formula  symmetry  system  theory  remark  result  expt.
Ti4Cu3  P6/mmm  -  PBEsol  -  N(E) within ~0.4 eV of EF 1.250 states/eV per atom; Hill shear modulus 54.93 GPa; VRH-averaged elastic modulus E 145.8 GPa; C11 217.8 GPa; C12 118.0 GPa; C13 94.24 GPa  -
AgHS  Ama2  (110) surface plane, d_slab = 8.6 Å  HSE06  -  calculated direct gap Eg,dir 2.869 eV  -
La8AuZn2  C2/m  (110) surface plane, d_slab = 10.0 Å  PBEsol+D3(BJ)  doubtful: it includes the strain energy of another functional's geometry  surface energy σ 1.35 J m-2  -
MAX-phase Ti2GaN  -  Sn-for-Ti substitution (Sn_Ti), 1 out of 16  r2SCAN  -  substitution energy 4.67 eV  -
SrBi2O4  R-3m  sheet, 1 layer  r2SCAN+D3(BJ)  doubtful: two programs disagree under rVV10  conduction-band effective mass 1.71 m0  -
Nb3Au2  I4/mmm  Pt-for-Nb substitution (Pt_Nb) (next to 2 Au and 12 Nb), 1 out of 15  PBEsol  -  N(E) within ~0.4 eV of EF 0.711 states/eV per atom  -
SnGeC4Si2  I-4  -  SevenNet-0 (machine-learned potential)  -  Debye temperature from elastic constants 657.0 K  -
SrMg2SnSi  I4mm  Ga-for-Sn substitution (Ga_Sn), 1 out of 5  r2SCAN  -  a-axis lattice constant 4.601 Å; unit cell dimension c 11.74 Å; mean dopant–neighbour distance over the 5 closest atoms 2.729 Å; ΔV_atom/V_atom -1.745 %  -
double perovskite Ba2YSbO6  -  Mo-for-Sb substitution (Mo_Sb), 1 out of 4  HSE06  -  calculated maximum gap around the Fermi energy 2.251 eV; calculated E_gap (HOMO-LUMO) 1.599 eV; net μ_spin per cell 1 Bohr magnetons; largest local spin magnetic moment μ_spin 0.811 Bohr magnetons  -
Ca5PdAg4  P4/mmm  -  r2SCAN  -  average volume per atom 24.2 A^3/atom  -
Au3Sb2  -  (0001) film, about 8 Å thick, with Ni for the outermost Au  v2-sregTM  -  work function φ 4.42 eV  -
BaY4In5  P4/mmm  (110) surface plane, d_slab = 5.3 Å  r2SCAN  -  surface energy σ 0.80 J m-2  -
Ca3InN3  P63/m  neutral interstitial H (H_i), 28-atom supercell  PBEsol+D3(BJ)  -  net μ_spin per cell 0.937 Bohr magnetons; largest local spin magnetic moment μ_spin 0.105 Bohr magnetons  -
Ti6PdSb  Pm-3  Co-for-Pd substitution (Co_Pd), 1 out of 4  r2SCAN  -  a-axis lattice constant 5.104 Å; mean dopant–neighbour distance over the 12 closest atoms 2.775 Å; ΔV_atom/V_atom -0.936 %  -
BaOsF6  R-3  (11-20) surface, 11.2 Å film  AM05  -  largest local spin magnetic moment μ_spin 1.454 Bohr magnetons  -
beta-MgMoO4  -  P-for-Mg substitution (P_Mg) (site 1 of 2), with 25% phosphorus  GW (G0W0@r2SCAN)  -  calculated maximum gap around the Fermi energy 2.720 eV; calculated E_gap (HOMO-LUMO) 2.720 eV  MgMoO4 (C2/m): optical gap 4.97 eV (the energy at which the edge's Urbach tails converge, from 100 to 500 K, by optical absorption, on a single crystal)
MgZn2SSe2  I-4m2  (100) surface, 6.0 Å film  HSE03  -  E_vac − E_CBM 3.35 eV  -
Ru6NiAl7  R-3  Hg substituting for Al (next to 2 Ni and 6 Ru), 1 in 14  HSE06  -  N(E) within ~0.4 eV of EF 0.378 states/eV per atom  -
Hf3ZnO  Cmcm  -  PBEsol  -  compression modulus 160 GPa  -
Sn4BiAsP  P21/m  -  MACE-MPA-0 (machine-learned potential)  doubtful: it relaxed to a cell whose proportions differ from the given one's by over 8%  vt (polycrystal) 1.480 km s⁻¹; Debye temperature from elastic constants 165.1 K  -
FeAl5  Pmma  (001) surface plane, d_slab = 6.9 Å  r2SCAN+rVV10  -  work function φ 4.35 eV  -
TiPdTe4  P-3m1  -  r2SCAN+rVV10  -  N(E) within ~0.4 eV of EF 0.589 states/eV per atom  -
MgZr3Co2  P4/mmm  (101) surface plane, d_slab = 11.8 Å  r2SCAN  doubtful  work function φ 3.91 eV  -
Ca2LaFeO6  R-3  neutral Ca-on-La antisite, 40-atom cell  r2SCAN+rVV10  not the ground state  net μ_spin per cell 13 Bohr magnetons; largest local spin magnetic moment μ_spin 2.525 Bohr magnetons  -
MgAuF5  P-1  -  r2SCAN  -  a-axis lattice constant 3.808 Å; lattice constant b 4.983 Å; unit cell dimension c 5.401 Å  -
NbFeP  Pnma  (010) surface plane, d_slab = 3.6 Å  LDA  doubtful: it includes the strain energy of another functional's geometry  surface energy σ 3.17 J m-2  -
Sn3S4Se2  -  neutral Se vacancy in a sheet, 27-atom cell  rSCAN  -  ionization potential (IP) 6.03 eV  -
Rb2ReI6  Fm-3m  (111) surface, 13.0 Å film  HSE12  not the ground state; doubtful: it includes the strain energy of another functional's geometry  surface energy σ 0.04 J m-2  -
CoAgCu  C2/m  neutral missing Co atom (v_Co), 36 atoms per supercell, pure elements as reference  BEEF-vdW  doubtful: it includes the strain energy of another functional's geometry  formation enthalpy 0.58 eV  -
Ti2MoCu  P4/mmm  Mg-for-Ti substitution (Mg_Ti), 1 out of 16  WC  doubtful: it includes the strain energy of another functional's geometry  substitution energy 1.06 eV  -
PdCl2  -  nanosheet  HISS  -  E_vac − E_CBM 4.91 eV  -
HfNb2B4  Immm  (100) surface plane, d_slab = 7.9 Å  HSE06  -  calculated band gap Eg 0.00 eV  -